{"formula": "wurtzite GaP", "case": "-2.25% biaxial strain in the (11-20) plane, other dimensions held", "xc": "DFT-LDA", "calculated band gap Eg [eV]": 1.01, "experiment": "GaP (wurtzite, P63mc): band gap 2.13 eV (nanostructure, 4 K)"}
{"formula": "In2MnZnF6", "sg": "Fm-3m", "xc": "DSH", "maximum atom-resolved spin moment [μB]": 4.543}
{"formula": "RbLaSnBr6", "sg": "P312", "xc": "MACE-MPA-0 (machine-learned potential)", "Voigt–Reuss–Hill shear modulus [GPa]": 3.86, "E_VRH [GPa]": 10.05, "C11 [GPa]": 19.12, "C12 [GPa]": 9.43, "C13 [GPa]": 6.02, "C33 [GPa]": 7.05}
{"formula": "Ti3C2Ge MAX phase", "case": "-1.6% biaxial strain in the (0001) plane", "xc": "DFT (r2SCAN)", "unit-cell parameter a [Å]": 3.041, "c-axis length [Å]": 17.96, "density ρ [g/cc]": 5.547, "mean nearest-neighbor separation [Å]": 2.200, "shortest center-to-vertex distance in the C coordination polyhedron [Å]": 2.071, "longest C bond length in the first coordination shell [Å]": 2.178, "experiment": "unstrained Ti3C2Ge (P63/mmc): a = 3.07, c = 17.76 Å, density 5.55 g/cm³ (theoretical density from lattice parameters)"}
{"formula": "α-cristobalite SiO2", "case": "+2% biaxial strain in the (100) plane", "xc": "DFT-LDA", "calculated band gap Eg [eV]": 5.98, "experiment": "unstrained SiO2 (quartz, P3121): band gap 9.0 eV (approximate)"}
{"formula": "GaBi3Se3Te3", "sg": "Pm", "xc": "DFT-LDA", "remark": "doubtful: it includes the strain energy of another functional's geometry", "E_f [eV per atom]": -0.23}
{"formula": "GeSiC", "sg": "P3m1", "xc": "r2SCAN-L", "volume [Å3/atom]": 14.2}
{"formula": "Y4InAl", "sg": "P-6m2", "xc": "r2SCAN+SOC", "E_f [eV per atom]": -0.43}
{"formula": "Cs3H2F", "sg": "P-3m1", "xc": "vdW-DF-cx", "remark": "without LO-TO splitting", "top zone-centre optical mode [cm⁻¹]": 747}
{"formula": "V4Ir", "sg": "C2/m", "xc": "hybrid DFT (HSE06)", "electronic density of states near the Fermi level (within about 0.2 eV) [states/eV per atom]": 0.425}
{"formula": "AgTi4", "sg": "I4/mmm", "xc": "PET-OMat-S (machine-learned potential)", "volume [Å3/atom]": 17.3}
{"formula": "LaNi3Cu2", "sg": "P6/mmm", "case": "-2.4% biaxial strain in the (0001) plane", "xc": "HISS", "electronic density of states near the Fermi level (within about 0.2 eV) [states/eV per atom]": 0.275, "strain energy [meV atom⁻¹]": 14.36, "half-trace of the in-plane stress tensor (compression negative) [GPa]": -6.968}
{"formula": "RbRhS2", "sg": "R3m", "xc": "DFT (r2SCAN)", "calculated band gap Eg [eV]": 1.33}
{"formula": "ZrCu2Ga", "sg": "P4/mmm", "xc": "hybrid DFT (HSE06)", "remark": "doubtful: it includes the strain energy of another functional's geometry", "E_f [eV per atom]": -0.17}
{"formula": "CaB2O4", "sg": "Cccm", "xc": "DFT (r2SCAN)", "E_f [eV per atom]": -2.82, "experiment": "CaB2O4 (Pbcn): formation enthalpy -2031 kJ/mol (298 K)"}
{"formula": "Co2NiCu3Sn6", "sg": "R-3", "case": "at 16 GPa", "xc": "r2SCAN+SOC", "electronic density of states near the Fermi level (within about 0.4 eV) [states/eV per atom]": 0.456}